Simulation summary

DFT (PBEsol) predicts that LiCrO2 (Cmcm) has an atomic volume of 8.7 A^3/atom. Measurements on LiCrO2 (R-3m) find a volume of 8.76 Å³/atom (diffraction).
mBEEF gives HfV3Al2C2 (P3m1) an atomic volume of 12.9 A^3/atom.
r2SCAN meta-GGA gives Mg3Y (Pm-3m) an atomic volume of 25.3 A^3/atom.
r2SCAN meta-GGA predicts that BeZnTe2 (P-4m2) has an atomic volume of 25.5 A^3/atom.
DFT (PBEsol) predicts that InAlS3 (R32) has an atomic volume of 19.5 A^3/atom.
SCAN+rVV10 gives AlBN2 (Cm) ((010) biaxial strain, ε = +1%) an atomic volume of 8.7 A^3/atom.
r2SCAN+rVV10 predicts that Zr2NiS4 (Cm) has an atomic volume of 19.1 A^3/atom.
r2SCAN+D3(BJ)-ATM predicts that Al3NbO7 (Cmcm) has an atomic volume of 12.3 A^3/atom.